According to PBEsol, the (110) surface of AlSb [F-43m] (4.4 Å film) has a γ_surf of 0.54 J/m².

According to RPBE, Sc5InN6 [C2/m, #12] (remark: doubtful: it includes the strain energy of another functional's geometry) has a formation energy from the elements of -1.56 eV per atom.

According to PBE, Cu3AgI4 [P-43m] has an enthalpy of mixing ΔH_mix from the F-43m end members CuI and AgI of 9.407 meV per atom.

According to PBEsol, a 2D slab of BiSbSeTe2 (remark: doubtful) has a VBM depth below vacuum of 5.16 eV.

According to PBEsol, the (100) surface of anatase HfO2 (film thickness 6.0 Å) has a nearest-neighbor distance averaged over all atoms of 1.975 Å, a slab thickness between the outermost nuclei of 4.656 Å and a closest atom–atom distance of 1.918 Å.

At the r²SCAN+rVV10 level, TiOBr [Pmmn] shows a density of states N(E) averaged over approximately EF ± 0.2 eV of 0.551 states/eV per atom.

At the PBEsol level, the (11-20) surface of La2ScAlO6 [R-3, #148] (film thickness 5.6 Å) shows a VBM depth below vacuum of 5.87 eV.

According to PBE, the (11-20) surface of Tl [P6_3/mmc, #194] (film thickness 10.3 Å) (remark: doubtful: it includes the strain energy of another functional's geometry) has a γ_surf of 0.33 J/m². As measured, Tl (phase not stated) has a mean surface energy of 0.56 J/m² (553 K).

According to rev-vdW-DF2, H2MnO2 [C2/m, #12] has a largest on-site spin moment of 4.467 Bohr magnetons. When H2MnO2 (P-3m1) is measured, the ordered moment is 4.95 μB (powder, for Mn, low-temperature magnetic structure determination).

According to PET-OMat-S (machine-learned potential), Si substituting for Al in In2GaAlAs4 [I-4] (1 in 4) has an energy of substitution of 1.10 eV.

At the PBE+D3(BJ) level, the (010) surface of LiAuAsCl [Pmmn, #59] (film thickness 7.1 Å) (remark: doubtful) shows a density of states N(E) averaged over approximately EF ± 0.2 eV of 0.296 states/eV per atom.

At the SevenNet-l3i5 (machine-learned potential) level, the (11-20) surface of HfMoCN [P3m1, #156] (film thickness 4.5 Å) shows a γ_surf of 2.24 J/m².